Simulation summary

ZrIr8 [I4/mmm]; PET-OMat-S (machine-learned potential); formation energy -0.23 eV/atom
IrAuS4 [P2/m]; r2SCAN; bulk modulus 69 GPa
TiMnCo4 [F-43m], +3% biaxial strain parallel to (001); r2SCAN (remark: doubtful); density of states within about 0.2 eV of the Fermi level 0.913 states/eV per atom; spin polarisation near the Fermi level -52.86 %; largest spin moment on one atom 3.586 μB
Ga3AlPAs3 [Pmm2], -1.5% uniaxial strain along [100]; PBEsol; energy relative to the unstrained cell 1.925 meV/atom; uniaxial stress, positive in tension -1.821 GPa
NbMoS4 [P-3m1]; LDA; calculated band gap 0.00 eV
LiIn2S3I [Cm]; rSCAN; calculated smallest direct gap 1.730 eV
selenium [P4_2/mnm]; r2SCAN+D3(BJ) (remark: doubtful: the k-mesh, or the interpolation on it, may be too coarse); density 4.922 g/cm³; mean distance to the nearest neighbour 2.186 Å; lattice constant a 5.591 Å; lattice constant c 3.410 Å; mean distance from the Se site to its first shell of neighbours 2.186 Å [measured: Se (α, blue, hexagonal, P3121): density 4.79 g/cm³ (293 K)]
CsLiHgF6 [P-31c]; PBEsol; volume 18.5 Å³/atom
VCu3 [P6_3/mmc]; PET-OMat-S (machine-learned potential) (remark: not the ground state); bulk modulus 121 GPa
Pt3Ni4Si [P4/mmm], external pressure of 9 GPa; r2SCAN; lattice constant a 2.704 Å; lattice constant c 13.16 Å; density 14.64 g/cm³; mean distance to the nearest neighbour 2.475 Å; mean distance from the Pt site to its 12 nearest neighbours 2.635 Å
ordered W0.8Mo0.2N [P-6m2], -1.5% biaxial strain parallel to (11-20); PBEsol; calculated band gap 0.00 eV
Fe5PtPdNi3 [Amm2]; PBEsol; lattice constant a 3.650 Å; lattice constant b 3.607 Å; lattice constant c 17.94 Å; density 10.64 g/cm³; mean distance to the nearest neighbour 2.521 Å
C6H8N2O2 [P2_1/c], external pressure of 3 GPa; vdW-DF-cx; calculated band gap 2.01 eV
TlAsP2S6 [P21]; LMBJ (remark: doubtful); hole mass (harmonic mean over directions) 1.462 m_e
ZnInSnN3 [Cc]; LMBJ; calculated smallest direct gap 1.076 eV
ordered In0.625Ga0.375Te [Pm]; HSE06; calculated band gap 0.00 eV
RbCuMnTe2 [I-4m2], +1.2% uniaxial strain along [001]; PBEsol; volume 27.7 Å³/atom
LuTiNO2 [Imma]; vdW-DF-C09 (remark: doubtful: the gap is so narrow that the bands may be inverted); hole mass (harmonic mean over directions) 0.235 m_e
Ag2Au6GeSb [C2]; HISS; density of states within about 0.2 eV of the Fermi level 0.201 states/eV per atom
cadmium selenide [R-3m], constrained to the CdTe lattice; GLLB-SC; hole mass (harmonic mean over directions) 1.336 m_e [measured: unstrained CdSe (P63mc): hole mass 0.6 m_e (density-of-states)]
Sn2Ge3C [P3m1]; r2SCAN; volume 22.4 Å³/atom
copper thiochromite [I4_1/amd], +1% biaxial strain parallel to (001); PBEsol; strain normal to the (001) plane -1.053 %
Ti4WC4N [R-3m]; rSCAN; calculated band gap 0.00 eV
NaAg3HfS4 [Imm2]; r2SCAN; energy relative to the P-43m order 46.32 meV/atom
MgBeHg4S6 [Cm]; HSE06; calculated smallest direct gap 1.692 eV; hole mass (harmonic mean over directions) 0.444 m_e
zinc metasilicate [Pnma]; WC; electron effective mass 0.33 m_e
tantalum diboride [R-3m]; PET-OMat-S (machine-learned potential); volume 9.8 Å³/atom [measured: TaB2 (P6/mmm): volume 8.98 Å³/atom (diffraction)]
GaAlSe2 [P-6m2], -2% biaxial strain in the (0001) plane; r2SCAN+D3(BJ); volume 24.0 Å³/atom
Ti4CuTe8 [F-43m]; PET-OMat-S (machine-learned potential); formation energy -0.62 eV/atom
IrBiTe [Pmn2_1]; vdW-DF2; bulk modulus 75 GPa
C4O2Se4 [P2_1/c]; r2SCAN+D3(BJ)-ATM; calculated smallest direct gap 2.756 eV
CaRuPb2O6 [R-3]; HSE06; magnetic moment 0.20 μB/atom